Simulation summary

When NbRuCo4 [F-43m] is calculated with PBEsol, the lattice parameter a is 6.593 Å, the volumetric mass density is 9.958 g/cc and the mean nearest-neighbour distance is 2.458 Å. We ran r²SCAN+rVV10 on Sn2NbS6 [R-3] and found that its lattice parameter a is 6.346 Å, its lattice constant c is 17.50 Å, its volumetric mass density is 4.266 g/cc and its mean nearest-neighbour distance is 2.508 Å. In experiments on Pd6Gd3Sb5 (Pmmn), a = 4.397, b = 13.293 Å (X-ray diffraction, on the paper's own axes). We ran PBE+U on Pd6Gd3Sb5 [Pmmn] and found that its lattice parameter a is 4.428 Å, its b is 13.33 Å and its lattice constant c is 10.21 Å. We ran HSE06+D3 on carbon dioxide (CO2) [P42/mnm] (pressure: 0.5 GPa) (remark: doubtful: two programs disagree under rVV10) and found that its lattice parameter a is 4.249 Å. When Pt2ZrSe6 [C2/m] ((001) biaxial strain, ε = -1.2%) is calculated with HSE06+D3, the lattice parameter a is 13.88 Å, the b is 3.676 Å, the lattice constant c is 8.335 Å, the volumetric mass density is 7.760 g/cc, the mean nearest-neighbour distance is 2.522 Å and the shortest Pt–neighbor distance in the first coordination shell is 2.467 Å. We ran r²SCAN+D3(BJ) on ScSe5 [Cmcm] and found that its lattice parameter a is 3.536 Å, its b is 14.30 Å, its lattice constant c is 12.22 Å, its volumetric mass density is 4.729 g/cc and its mean nearest-neighbour distance is 2.516 Å. We ran r2SCAN on Na2IrF6 [P-31m] (at 10 GPa) (remark: doubtful: the run may have ended in a false, metastable or unconverged electronic or spin state) and found that its lattice parameter a is 5.258 Å, its lattice constant c is 4.288 Å, its volumetric mass density is 5.695 g/cc and its ΔV/V is -13.53 %. In experiments on PbTiO3 (Pm-3m), a = 3.961 Å (cubic perovskite). In experiments on PbTiO3 (P4mm), the density is 7.9 g/cm³ (single crystal). When cubic lead(II) titanate is calculated with r2SCAN, the lattice parameter a is 3.940 Å, the volumetric mass density is 8.230 g/cc and the mean nearest-neighbour distance is 2.133 Å. Measurements on C50H60N4S2 (P-1) find a = 7.207, b = 7.742, c = 21.258 Å (293 K, X-ray diffraction, on the paper's own axes). We ran r²SCAN+D3(BJ) on C50H60N4S2 [P-1] (pressure: 2 GPa) and found that its lattice parameter a is 6.750 Å, its b is 7.253 Å, its lattice constant c is 19.79 Å, its volumetric mass density is 1.395 g/cc, its mean nearest-neighbour distance is 1.137 Å and its shortest N–neighbor distance in the first coordination shell is 1.157 Å. When Cd2Zn4S5Te [P3] (-3% biaxial strain in the (0001) plane) is calculated with r2SCAN, the lattice parameter a is 6.737 Å, the lattice constant c is 6.671 Å, the volumetric mass density is 4.903 g/cc, the mean nearest-neighbour distance is 2.369 Å, the shortest Cd–neighbor distance in the first coordination shell is 2.506 Å and the longest Cd bond length in the first coordination shell is 2.780 Å. We ran r2SCAN on molybdenum diarsenide (MoAs2) [Cmc21] ((001) biaxial strain, ε = +1%) and found that its lattice parameter a is 3.309 Å, its b is 11.89 Å, its lattice constant c is 5.283 Å, its volumetric mass density is 7.857 g/cc, its mean nearest-neighbour distance is 2.472 Å and its shortest As–neighbor distance in the first coordination shell is 2.408 Å. When TaLa3S7 [Cmcm] ((001) biaxial strain, ε = +1%) is calculated with HSE06, the lattice parameter a is 13.57 Å, the b is 8.717 Å, the lattice constant c is 9.112 Å, the volumetric mass density is 5.067 g/cc, the mean nearest-neighbour distance is 2.605 Å and the shortest S–neighbor distance in the first coordination shell is 2.418 Å. When BaZnCd6 [P4/mmm] (+1% biaxial strain in the (110) plane) is calculated with r2SCAN, the lattice parameter a is 4.695 Å, the lattice constant c is 9.374 Å, the volumetric mass density is 7.050 g/cc, the mean nearest-neighbour distance is 2.914 Å, the shortest Zn–neighbor distance in the first coordination shell is 2.791 Å and the longest Zn bond length in the first coordination shell is 2.791 Å. When TiZrSr2O6 [P4mm] is calculated with PBEsol, the lattice parameter a is 4.003 Å, the lattice constant c is 8.157 Å, the volumetric mass density is 5.213 g/cc and the mean nearest-neighbour distance is 2.101 Å. We ran r2SCAN on In2Cu2AgAu [P3m1] and found that its lattice parameter a is 4.562 Å, its lattice constant c is 5.628 Å, its volumetric mass density is 10.83 g/cc and its mean nearest-neighbour distance is 2.717 Å. We ran r2SCAN on Au3Cd [I4/mmm] and found that its lattice parameter a is 4.163 Å, its lattice constant c is 8.359 Å, its volumetric mass density is 16.13 g/cc, its mean nearest-neighbour distance is 2.943 Å, its shortest Cd–neighbor distance in the first coordination shell is 2.943 Å and its longest Cd bond length in the first coordination shell is 2.949 Å. Experimentally, CuSrO2 (Cmcm) has a = 3.577, b = 16.342, c = 3.918 Å (orthorhombic zigzag-chain, single crystal, Cmcm setting, on the paper's own axes) and a density of 5.32 g/cm³ (single crystal, X-ray density). When orthorhombic CuSrO2 is calculated with r2SCAN, the lattice parameter a is 3.598 Å, the b is 16.20 Å, the lattice constant c is 3.930 Å, the volumetric mass density is 5.310 g/cc, the mean nearest-neighbour distance is 2.043 Å and the shortest Cu–neighbor distance in the first coordination shell is 1.893 Å. We ran PBEsol on MnFe5Ga4 [P4/mmm] and found that its lattice parameter a is 2.845 Å, its lattice constant c is 14.33 Å, its volumetric mass density is 8.779 g/cc, its mean nearest-neighbour distance is 2.461 Å and its shortest Fe–neighbor distance in the first coordination shell is 2.411 Å. When IrMo2O6 [P-3m1] (pressure: 2.5 GPa) is calculated with r2SCAN (remark: not the ground state), the lattice parameter a is 3.506 Å, the lattice constant c is 8.331 Å, the volumetric mass density is 8.992 g/cc, the mean nearest-neighbour distance is 2.094 Å, the shortest Mo–neighbor distance in the first coordination shell is 2.108 Å and the longest Mo bond length in the first coordination shell is 2.142 Å. When GaIn2P3 [Immm] is calculated with r2SCAN, the lattice parameter a is 3.791 Å, the b is 5.391 Å, the lattice constant c is 11.42 Å, the volumetric mass density is 5.582 g/cc and the mean nearest-neighbour distance is 2.646 Å. In the lab, CF4 (C2/c) shows a = 8.435, b = 4.32, c = 8.48 Å (diffraction, on the paper's own axes). We ran HSE06+D3 on alpha-CF4 [C2/c] (at 2 GPa) and found that its lattice parameter a is 8.120 Å, its b is 4.051 Å, its lattice constant c is 7.874 Å, its volumetric mass density is 2.577 g/cc, its mean nearest-neighbour distance is 1.324 Å and its shortest F–neighbor distance in the first coordination shell is 1.323 Å. When SnLa3Mg2 [Cmmm] (-1.2% axial strain in the [010] direction) is calculated with r2SCAN, the lattice parameter a is 5.338 Å, the b is 15.99 Å, the lattice constant c is 4.349 Å, the volumetric mass density is 5.223 g/cc, the mean nearest-neighbour distance is 3.390 Å and the shortest La–neighbor distance in the first coordination shell is 3.368 Å. When WAg2Br6 [R-3] ((0001) biaxial strain, ε = +0.75%) is calculated with r²SCAN+rVV10, the lattice parameter a is 6.957 Å, the lattice constant c is 17.37 Å, the volumetric mass density is 6.015 g/cc, the mean nearest-neighbour distance is 2.578 Å, the shortest Br–neighbor distance in the first coordination shell is 2.522 Å and the longest Br bond length in the first coordination shell is 3.005 Å. When Sr4Hf3O10 [I4/mmm] (-0.5% biaxial strain in the (110) plane) is calculated with r2SCAN, the lattice parameter a is 4.096 Å, the lattice constant c is 28.95 Å, the volumetric mass density is 7.150 g/cc, the mean nearest-neighbour distance is 2.187 Å, the shortest Hf–neighbor distance in the first coordination shell is 2.047 Å and the longest Hf bond length in the first coordination shell is 2.069 Å. Experiment gives SiSe2 (Ibam) a = 5.998 Å (structure determination, on the paper's own axes). Experiment gives unstrained SiSe2 (Ibam) a density of 3.65 g/cm³. When silicon(IV) selenide (SiSe2) [Ibam] (+1.5% axial strain in the [100] direction) is calculated with HSE06+D3, the lattice parameter a is 5.973 Å, the b is 10.32 Å, the lattice constant c is 5.854 Å, the volumetric mass density is 3.424 g/cc, the mean nearest-neighbour distance is 2.275 Å and the shortest Si–neighbor distance in the first coordination shell is 2.275 Å. We ran HSE06 on Au2BaSiS3Se [P1] (P1-ordered, unlike-pair fraction 50%) and found that its lattice parameter a is 6.353 Å, its b is 6.476 Å, its lattice constant c is 6.548 Å, its volumetric mass density is 5.901 g/cc and its mean nearest-neighbour distance is 2.347 Å. When WFe2Ni [P4/mmm] (-1.6% biaxial strain in the (001) plane) is calculated with PBEsol, the lattice parameter a is 3.551 Å, the lattice constant c is 3.584 Å, the volumetric mass density is 13.01 g/cc, the mean nearest-neighbour distance is 2.511 Å, the shortest Fe–neighbor distance in the first coordination shell is 2.511 Å and the longest Fe bond length in the first coordination shell is 2.523 Å. When Pb7Nb10 [P-31m] ((0001) biaxial strain, ε = -0.8%) is calculated with r2SCAN, the lattice parameter a is 8.209 Å, the lattice constant c is 6.140 Å, the volumetric mass density is 11.03 g/cc, the mean nearest-neighbour distance is 2.855 Å, the shortest Pb–neighbor distance in the first coordination shell is 2.846 Å and the longest Pb bond length in the first coordination shell is 3.784 Å. When SnTiPb2O6 [P4/mmm] is calculated with r2SCAN, the lattice parameter a is 4.021 Å, the lattice constant c is 7.995 Å, the volumetric mass density is 8.696 g/cc and the mean nearest-neighbour distance is 2.140 Å. When Pt4VSi5 [P3m1] ((0001) biaxial strain, ε = +2.4%) is calculated with r2SCAN, the lattice parameter a is 4.027 Å, the lattice constant c is 11.85 Å, the volumetric mass density is 9.694 g/cc, the mean nearest-neighbour distance is 2.456 Å, the shortest Pt–neighbor distance in the first coordination shell is 2.393 Å and the longest Pt bond length in the first coordination shell is 2.865 Å. When AgCo4Ir [P3m1] is calculated with r2SCAN, the lattice parameter a is 2.628 Å, the lattice constant c is 12.67 Å, the volumetric mass density is 11.74 g/cc and the mean nearest-neighbour distance is 2.478 Å. We ran HSE06 on Pb4SSeTe2 [Pmmm] and found that its lattice parameter a is 4.462 Å, its b is 6.323 Å, its lattice constant c is 8.937 Å, its volumetric mass density is 7.870 g/cc and its mean nearest-neighbour distance is 3.138 Å.